Computed values

Formula  Space group  System  Method  Remark  Result  measured
HfLi4CO6  C2  external pressure of 16 GPa  r2SCAN meta-GGA  -  volume 8.9 Å³/atom  -
KAsO2  Pbcm  +2% biaxial strain in the (100) plane, other dimensions held  DFT (PBEsol)  -  mean distance to the nearest neighbour 1.995 Å; shortest distance from As to its first shell of neighbours 1.712 Å; longest distance from As to its first shell of neighbours 1.873 Å  -
RuVS4  P21/c  external pressure of 5 GPa  DFT (PBE)  -  volume 15.3 Å³/atom  -
Nb6CN5  C2/m  -  PET-OMAD-S (machine-learned potential)  without LO-TO splitting  highest zone-center phonon 744 cm-1  -
ZnGeN2  R-3m  -  revPBE+D3(BJ)  -  calculated smallest direct gap 1.017 eV  ZnGeN2 (beta-NaFeO2-type orthorhombic, Pna21): band gap 3.4 eV (powder, UV-vis diffuse reflectance)
Ga2InScO6  R3  ε_biax = -1% in the (0001) plane  DFT-LDA  -  energy relative to the unstrained cell 2.947 meV/atom; mean in-plane stress, positive in tension -4.225 GPa  -
CoFeNbSi  F-43m  +1.5% strain applied along the [110] axis  CHGNet 0.3.0 (machine-learned potential)  -  energy relative to the unstrained cell -0.225 meV/atom; uniaxial stress, positive in tension 0.490 GPa  -
YScN2  P-3m1  -  r2SCAN meta-GGA  -  lowest optical phonon at the zone centre (negative if imaginary) 91.02 cm⁻¹  -
W2HfCN2  I4/mmm  -  DFT (PBE)  -  density 14.79 g/cm³; mean distance to the nearest neighbour 2.140 Å; lattice constant a 3.158 Å; lattice constant c 13.21 Å; mean distance from the W site to its 6 nearest neighbours 2.214 Å  -
NiRu  Pm-3m  -  revTPSS  doubtful: it includes the strain energy of another functional's geometry  energy relative to the P3m1 structure 97.98 meV/atom  -
B1 RbF  -  -  MS2  -  calculated smallest direct gap 6.196 eV  band gap 10.3 eV (rock salt, mostly low-temperature values)
MgCdTe2  R3m  -  optB88-vdW  -  hole mass (harmonic mean over directions) 0.365 m_e  -
PbCd2S3  Cc  -3.6% uniaxial strain along [010]  DFT (PBEsol)  doubtful  hole mass (harmonic mean over directions) 1.152 m_e  -
B11 AgTi  -  -  r2SCAN meta-GGA  without LO-TO splitting  highest zone-center phonon 288 cm-1  -
PdCrOSe  Pm  +1.6% strain applied along the [001] axis  DFT-LDA  -  density of states within about 0.4 eV of the Fermi level 0.659 states/eV per atom; largest spin moment on one atom 1.699 μB; energy relative to the unstrained cell 2.044 meV/atom; uniaxial stress, positive in tension 3.264 GPa  -
Fe2Mn  C2/m  -2.4% biaxial strain in (010), no Poisson relaxation  MACE-MPA-0 (machine-learned potential)  -  energy relative to the unstrained cell 15.22 meV/atom; mean in-plane stress, positive in tension -11.23 GPa  -